| Formula | Space group | System | Method | Remark | Result | experiment |
|---|---|---|---|---|---|---|
| trigonal ordered AlP0.5Sb0.5 | P3m1 | uniaxial strain ∥ [11-20]: +1.5% | r2SCAN | - | length of lattice vector a 4.102 angstrom; unit-cell edge length c 6.774 angstrom; calculated density 3.443 g/cm³; mean NN distance 2.455 angstrom; minimum distance from P to its nearest neighbors 2.381 angstrom; maximum distance from P to its first-shell neighbors 2.481 angstrom | - |
| hexagonal Nb3C2As | P63/mmc | - | r2SCAN | - | calculated density 7.880 g/cm³; mean NN distance 2.292 angstrom; length of lattice vector a 3.246 angstrom; unit-cell edge length c 17.45 angstrom; mean radius of the first coordination shell around the niobium site 2.239 angstrom | - |
| tetragonal Ca3CuSn2 | P4/mmm | - | BEEF-vdW | - | average volume per atom 27.2 Å³ per atom | - |
| hexagonal WPt5 | P-62m | under an applied pressure of 3 GPa | PBEsol | - | average volume per atom 14.9 Å³ per atom | - |
| CaMg3Se4 | Cm | at 3 GPa | evGW0@PBEsol | - | theoretical smallest direct gap 3.283 eV | - |
| tetragonal BaMgHfSe4 | P4/nbm | - | r2SCAN | - | CBM effective mass 0.78 m_0 | - |
| monoclinic MgZn5Se6 | Cm | - | r2SCAN | - | direction-averaged optical dielectric constant 5.958; n_avg (long-wavelength limit, mean over directions) 2.441 | - |
| trigonal Hf2ZrSnSe8 | P3m1 | +2.4% [11-20]/[0001] shear strain | optB88-vdW | - | energy relative to the unstrained structure 0.417 meV atom⁻¹; shearing stress (τ) 0.217 GPa | - |
| orthorhombic TiAgInSn | Pmmm | - | r2SCAN+SOC | - | average volume per atom 19.5 Å³ per atom | - |
| triclinic CsSnAlF6 | P1 | - | PBEsol | - | low-frequency dielectric constant 15.1 | - |
| rhombohedral perovskite LaAlO3 | - | uniaxial strain ∥ [0001]: -0.8% | HSE06 | - | theoretical band gap 5.36 eV | unstrained LaAlO3 (R-3c): band gap 5.6 eV (single crystal, optical measurement) |
| orthorhombic ordered BaS0.25Se0.75 | Pmmm | - | PBEsol+SOC | - | theoretical band gap 1.81 eV | - |
| rhombohedral Hf2WGa3 | R-3m | - | PBEsol | - | elastic stiffness coefficient c33 291.7 GPa; elastic stiffness coefficient c44 108.2 GPa; νH 0.261; polycrystalline longitudinal sound velocity 4.754 km s⁻¹; transverse sound velocity vt of the polycrystalline aggregate 2.706 km s⁻¹; Debye temperature from elastic constants 349.8 K | - |
| OsSi4P4 | P1 | +1.5% uniaxial strain along [010] | HISS | - | theoretical smallest direct gap 2.944 eV | - |
| L12 TaRh3 | - | - | PBEsol | - | DOS within ~0.2 eV of EF 0.523 states/eV per atom; Fermi-surface average of vF 5.370 10⁵ m/s; orientationally averaged unscreened plasma frequency 5.607 eV; ρ × λ (directional average) 9.767 10⁻¹⁶ Ω m² | - |
| TiZr2Al | I4/mmm | - | PBEsol | without LO-TO splitting | maximum zone-center phonon frequency (no LO-TO splitting) 275 cm⁻¹ | - |
| rhombohedral LiAgPb2I6 | R3 | - | MACE-MPA-0 (machine-learned potential) | - | heat of formation -0.80 eV per atom | - |
| orthorhombic ordered Sc0.8Al0.2N | Immm | - | r2SCAN | - | average volume per atom 10.8 Å³ per atom | - |
| HfNb3CN3 | Pm-3m | - | LDA | - | average volume per atom 10.6 Å³ per atom | - |
| orthorhombic CaTiO3 | Pnma | - | r2SCAN | - | length of lattice vector a 5.451 angstrom; b-axis lattice constant 7.624 angstrom; unit-cell edge length c 5.362 angstrom; calculated density 4.052 g/cm³; mean NN distance 2.032 angstrom | a = 5.446 Å (polycrystal, 295 K, X-ray Rietveld refinement, on the paper's own axes), density 4.01 g/cm³ (perovskite, orthorhombic) |
| orthorhombic CaMgAuAl | Cmc21 | - | r2SCAN | - | heat of formation -0.58 eV per atom | - |
| hexagonal MgScZn | P-62m | - | r2SCAN+SOC | - | DOS within ~0.2 eV of EF 0.597 states/eV per atom | - |
| orthorhombic Co6Zn3Si2Ge | Cmmm | +2% (001) biaxial strain, out-of-plane dimension fixed | HSE12 | - | DOS within ~0.4 eV of EF 0.295 states/eV per atom; energy relative to the unstrained structure 12.92 meV atom⁻¹; mean in-plane normal stress in the tension-positive convention 9.010 GPa | - |
| trigonal HfPt2S5Se | P3m1 | - | rVV10 | without LO-TO splitting | maximum zone-center phonon frequency (no LO-TO splitting) 317 cm⁻¹ | - |